First-principles data

CdCN2 (space group R-3m) / r²SCAN / volume 13 Å³ per atom; vs expt.: volume = 13.10 Å³/atom (diffraction)
tetragonal Ru₂NiPdSi₂ (space group P4/mmm, No. 123) / SevenNet-l3i5 (machine-learned potential) / volume 13 Å³ per atom